Computed values

At the r²SCAN level, tetragonal ordered Mg$_{0.5}$Hg$_{0.5}$S (space group #115) shows a formation enthalpy of -0.9 eV/atom.
According to GGA-PBE, a 2D form of GeSb$_{2}$STe$_{3}$ (+1.5% uniaxial strain in its plane, at right angles to a shortest lattice vector) has a m$_{e}$* of 0.11 m₀.
At the r²SCAN level, monoclinic SnCd$_{3}$Sc$_{2}$O$_{8}$ (space group #8) (+2% uniaxial strain along [001]) shows a cell parameter a of 18.30 Å, a b-axis lattice constant of 3.340 Å, a lattice parameter c of 6.506 Å, a density ρ of 5.694 g/cm3, an average nearest-neighbour interatomic distance of 2.085 Å and a minimum distance from O to its nearest neighbors of 1.984 Å.
At the r²SCAN level, tetragonal ordered Zr$_{0.5}$Hf$_{0.5}$N (space group #123) shows an atomic volume of 12 Å^3/atom.
At the PBE+D3 level, GaAlNAs (space group P3m1) (-3% biaxial strain in the (0001) plane) shows an atomic volume of 16 Å^3/atom.
In the lab, NbS2 (3-layer polytype, R3m) shows a highest zone-centre phonon of 450 cm⁻¹ (Raman spectroscopy). According to r2SCAN+rVV10, NbS2 (space group P-3m1) (remark: without LO-TO splitting) has a highest-frequency Γ mode without LO–TO splitting of 400 cm^-1.
In experiments on Ni (Fm-3m), the C12 is 152 GPa (single crystal, 293 K, adiabatic), the C44 is 118.5 GPa (298 K), the ordered moment is 0.6 μB (fcc, for Ni, 0 K, neutron diffraction), the Poisson's ratio is 0.31 (fcc, 298 K), the longitudinal speed of sound is 5814 m/s (293 K, unmagnetized, hard) and the transverse speed of sound is 3 km/s (polycrystal, 295 K). At the DFT-LDA level, nickel shows an elastic stiffness constant C$_{12}$ of 212.8 GPa, an elastic stiffness constant C$_{44}$ of 158.5 GPa, a maximum site-projected spin moment of 0.655 μ_B, a ν (Hill average) of 0.308, a speed of sound (longitudinal, polycrystalline) of 6.528 km s⁻¹ and an isotropic aggregate V$_{S}$ of 3.440 km s⁻¹.
At the GGA-PBE level, orthorhombic lanthanum tantalate (-1.5% biaxial strain in the (001) plane) shows a longest O–X distance (X = first-shell neighbor) of 2.134 Å and a (001) out-of-plane strain of 1.482 %.